HfTiSi2 (P21/m) (+2.4% biaxial strain in the (001) plane, other dimensions held) was studied in r2SCAN meta-GGA, where its average nearest-neighbor distance equals 2.575 Å, its shortest Hf nearest-neighbour distance equals 2.704 Å and its first-shell Hf bond distance (max.) equals 2.849 Å.

tetragonal ZrOS was studied in LDA (VWN), where its calculated minimum direct energy gap equals 0.690 eV.

Within PET-OMat-S+D3(BJ) (machine-learned potential), In5GaN6 (P31m, no. 157) is found to have a heat of formation of -0.13 eV/atom.

Within GW (G0W0 from PBE), hexagonal La2O2S (biaxial ε∥ = +2.4%, (11-20) plane) is found to have a calculated band gap of 4.42 eV.

Sr2SeSO2 (Cm) was studied in DFT (PBEsol) (remark: doubtful: the cells may differ in a second way, such as a distortion that only some of them made, so their differences needn't come from the stated change), where its calculated density equals 4.166 g/cm³ and its average nearest-neighbor distance equals 2.011 Å.

InN was studied in DFT (PBE), where its cell volume per atom equals 16.0 Å^3/atom. In the lab, InN (P63mc) shows a volume of 15.39 Å³/atom (diffraction).

L12 Ni3Si was studied in DFT-LDA, where its cell volume per atom equals 10.1 Å^3/atom.

Within PET-OMAD-S (machine-learned potential), orthorhombic RhGe is found to have a cell volume per atom of 14.8 Å^3/atom. When RhGe (Pnma) is measured, the volume is 15.01 Å³/atom (diffraction).

TlInI2 (P4/mmm, no. 123) was studied in RPBE (remark: doubtful), where its average electron effective mass equals 0.35 m₀.

Within HSE03, a 2D sheet of InTe (isotropic in-plane strain of +2%) is found to have a calculated band gap of 1.45 eV.

antifluorite Mg2Sn was studied in DFT-LDA (remark: doubtful), where its D(E) averaged from about 0.2 eV below to about 0.2 eV above EF equals 0.097 states/eV per atom.

Within r2SCAN meta-GGA, TiMo7 (C2/m, no. 12) (-2% axial strain in the [001] direction) is found to have a lattice constant a of 5.482 Å, a unit-cell parameter b of 8.991 Å, a lattice parameter c of 5.337 Å, a calculated density of 9.604 g/cm³, an average nearest-neighbor distance of 2.661 Å and a shortest Mo nearest-neighbour distance of 2.653 Å.

Within PET-OMat-S (machine-learned potential), Mn2IrPd (P4/mmm, no. 123) (remark: not the ground state) is found to have a cell volume per atom of 14.7 Å^3/atom.

Within r2SCAN meta-GGA, Cs2TiPCl (P-6m2, no. 187) is found to have a heat of formation of -0.98 eV/atom.

WSiC2 (P63mc) was studied in DFT (PBE) (remark: without LO-TO splitting), where its highest Γ-point phonon frequency equals 760 cm⁻¹.

Within rev-vdW-DF2, Mn2AsP2 (P63/mmc) (+2.25% biaxial strain in the (11-20) plane) is found to have an εzz (z normal to the (11-20) plane) of -1.487 %.

cubic perovskite PbSnO3 (Pm-3m, no. 221) was studied in GW (G0W0 from PBE), where its calculated minimum direct energy gap equals 3.886 eV. In the lab, PbSnO3 (Fd-3m) shows a band gap of 2.8 eV (powder, UV-vis diffuse reflectance).

Within PET-OMAD-S (machine-learned potential), TaSi4C5 (R3m, no. 160) is found to have a C44 of 57.38 GPa.

WSTe (P-6m2, no. 187) (biaxial ε∥ = +2.4%, (0001) plane) was studied in PBE+D3(BJ), where its cell volume per atom equals 21.3 Å^3/atom.

Within PBE+D3(BJ), VWSSe3 (P3m1, no. 156) is found to have a total magnetic moment per atom of 0.14 μ_B/atom.

Within PET-OMAD-S (machine-learned potential), AlWCP (P3m1, no. 156) is found to have a bulk modulus B0 of 153 GPa.

IrCoGe (P63/mmc, no. 194) was studied in MACE-MPA-0 (machine-learned potential), where its cell volume per atom equals 13.1 Å^3/atom.

MgZnSe2 (R3m, no. 160) (+1.5% axial strain in the [11-20] direction) was studied in HSE06@PBE, where its calculated minimum direct energy gap equals 2.569 eV.

Within MACE-MPA-0 (machine-learned potential), Pb2SeTe (Pmc21) (-1.5% biaxial strain in the (100) plane) is found to have an E(ε) − E(0) of 2.377 meV/atom and a mean in-plane stress σ∥ (positive = tensile) of -0.783 GPa.